Task: estimate the DFT-PBEsol result for CdMoF6 in P63/mmc.
Answer: mean atomic volume 16.8 Å^3/atom

Q: What does DFT-r2SCAN give for BiSc$_2$SbO$_6$ in R3?
A: The mean atomic volume is 14.5 Å^3/atom.

Task: estimate the DFT-r2SCAN result for Ag$_3$Nb$_5$ in Cmm2.
Answer: mean atomic volume 17.7 Å^3/atom

Q: What does DFT-PBEsol give for BaSrCuP2 in Cmc21 (-1% biaxial strain in the (001) plane)?
A: The mean atomic volume is 26.0 Å^3/atom.

Task: estimate the DFT-r2SCAN result for Al$_4$CoRu$_3$ in Cmmm.
Answer: mean atomic volume 12.8 Å^3/atom

Task: estimate the DFT-r2SCAN result for Ga$_3$AgBa in I4mm.
Answer: mean atomic volume 23.0 Å^3/atom

Q: What does DFT-r2SCAN give for ZnAu$_2$SiSe$_4$ in Pmn2$_1$ (ε_[001] = -2%, uniaxial)?
A: The mean atomic volume is 24.3 Å^3/atom.

Q: What does SevenNet-0 (machine-learned potential) give for RuNaO$_3$ in P2$_1$/m?
A: The mean atomic volume is 12.6 Å^3/atom.

Task: estimate the DFT (LDA) result for O in Cmme.
Answer: mean atomic volume 10.9 Å^3/atom

Q: What does r2SCAN+D3(BJ) give for C$_4$H$_9$NO$_4$Se in Pc?
A: The mean atomic volume is 9.7 Å^3/atom.

Q: What does DFT-PBEsol give for Zn$_8$NbMn$_3$ in P3m1 (under 10 GPa)?
A: The mean atomic volume is 12.6 Å^3/atom.

Q: What does r2SCAN+D3(BJ) give for ordered SnS$_{1.25}$Te$_{0.75}$ in P3m1 (ε_[1$\bar{1}$00] = -2%, uniaxial)?
A: The mean atomic volume is 26.1 Å^3/atom.

Experiment gives TiOBr (Pmmn) a volume of 18.77 Å³/atom (diffraction).
Q: What does DFT (LDA) give for TiOBr in Pmmn?
A: The mean atomic volume is 16.9 Å^3/atom.

Q: What does DFT-r2SCAN give for Ruddlesden–Popper V$_2$Sr$_3$O$_7$ in I4/mmm?
A: The mean atomic volume is 12.4 Å^3/atom.

Task: estimate the DFT-PBEsol result for AlZn$_3$La in I4mm (under 8 GPa).
Answer: mean atomic volume 17.7 Å^3/atom

Task: estimate the DFT-HSE06 result for Ga$_4$CdP$_4$S in R3m (+1.5% isotropic strain within the (10$\bar{1}$0) plane).
Answer: mean atomic volume 21.6 Å^3/atom

Task: estimate the DFT-PBEsol result for Al$_3$Cu$_2$IrHf$_3$ in P$\bar{6}$2m (under 12 GPa).
Answer: mean atomic volume 15.2 Å^3/atom

When HfMo2 (Fd-3m) is measured, the volume is 17.90 Å³/atom (diffraction).
Q: What does PET-OMat-S (machine-learned potential) give for HfMo2 in Fd-3m?
A: The mean atomic volume is 18.1 Å^3/atom.

Task: estimate the r2SCAN+SOC result for Zn$_2$Au$_2$LaIn in C2/m.
Answer: mean atomic volume 20.9 Å^3/atom

Experiment gives ZnTe (P63mc) a volume of 27.59 Å³/atom (diffraction).
Task: estimate the PET-MAD-S 1.6+D3(BJ) (machine-learned potential) result for wurtzite ZnTe in P6$_3$mc.
Answer: mean atomic volume 28.0 Å^3/atom

Task: estimate the DFT-HSE06 result for Ba2Ir2Al7Cd in P2/m.
Answer: mean atomic volume 22.1 Å^3/atom

Q: What does DFT-r2SCAN give for Cr3Ni in Pm-3n?
A: The mean atomic volume is 11.0 Å^3/atom.

Task: estimate the DFT-PBEsol result for Ti3Co2NiSi3 in Cm (+1.5% biaxial strain in the (001) plane).
Answer: mean atomic volume 14.3 Å^3/atom

Task: estimate the PET-OMat-S (machine-learned potential) result for Co$_3$MoSi$_5$ in I$\bar{4}$m2.
Answer: mean atomic volume 13.4 Å^3/atom